First-principles data

fct iron platinum by GGA-PBEsol -> M_tot per cell 52.07 μB, largest atomic spin magnetic moment 2.925 μB; vs experiment: ordered moment = 2.8 μB (for Fe, by neutron diffraction, on a bulk sample)
RuIr3 in Pm-3m, No. 221, Fe dopant on an Ir site, 1/24 substitution by r²SCAN (remark: doubtful) -> M_tot per cell 2.877 μB
SrZnCl4 in C2/c, No. 15, In dopant on a Zn site, 1/4 substitution by GGA-PBEsol -> M_tot per cell 1 μB, largest atomic spin magnetic moment 0.365 μB
AgAlO2 (silver aluminium oxide) in Pna21, No. 33, Zn dopant on an Al site, 1/8 substitution by r²SCAN -> M_tot per cell 1 μB, largest atomic spin magnetic moment 0.108 μB
Tl2InTiCl6 in R-3, No. 148, Mn dopant on a Ti site, 1/4 substitution by HSE12 -> M_tot per cell 7 μB, largest atomic spin magnetic moment 4.609 μB
Cs4RhO4 in I4/m, F substituting for O, 1 in 16 by DFT-LDA (remark: not the ground state) -> M_tot per cell 9 μB, largest atomic spin magnetic moment 1.498 μB
Ba2SnTe3 in P-1, I substituting for Te (5-fold site), 1 in 18 by GGA-PBEsol (remark: doubtful) -> M_tot per cell 0.255 μB, largest atomic spin magnetic moment 0.058 μB
YCuPbS3 in Pnma, Sb substituting for Pb, 1 in 8 by vdW-DF-cx -> M_tot per cell 1 μB, largest atomic spin magnetic moment 0.618 μB
TlInTiF6 in Cm, No. 8, neutral F monovacancy (site 1 of 4), supercell size: 36 atoms by GGA-PBEsol -> M_tot per cell 1 μB, largest atomic spin magnetic moment 0.276 μB
Nb3In in Pm-3n, Cr substituting for Nb, 1 in 24 by HSE03 (remark: doubtful) -> M_tot per cell 4.653 μB
hexagonal lanthanum tribromide, neutral La monovacancy, supercell size: 24 atoms by GGA-PBEsol -> M_tot per cell 3 μB, largest atomic spin magnetic moment 0.269 μB
In2Ge2O7 (indium digermanate) in Fd-3m, No. 227, Re dopant on an In site, 1/8 substitution by GGA-PBEsol (remark: doubtful) -> M_tot per cell 0.111 μB, largest atomic spin magnetic moment 0.073 μB
beta-lithium ferrophosphate, neutral P-on-Li antisite defect, supercell size: 28 atoms by GGA-PBEsol -> M_tot per cell 16 μB, largest atomic spin magnetic moment 3.464 μB
BaNiO3 (barium nickel trioxide) in P63mc, No. 186, Nb dopant on a Ni site, 1/6 substitution by BEEF-vdW -> M_tot per cell 0.999 μB, largest atomic spin magnetic moment 0.639 μB
CdZn7O8 in P3m1, neutral Zn vacancy (site 6 of 7), 64-atom cell by r2SCAN+D4 (remark: doubtful: the moment doesn't fit the electron count, so bands are partly filled on this k-mesh) -> M_tot per cell 1.687 μB, largest atomic spin magnetic moment 0.348 μB
Cd2OS in P3m1, No. 156, N dopant on an O site, 11.1% N doping by r2SCAN+D3(BJ) (remark: doubtful) -> M_tot per cell 0.001 μB, largest atomic spin magnetic moment 0.000 μB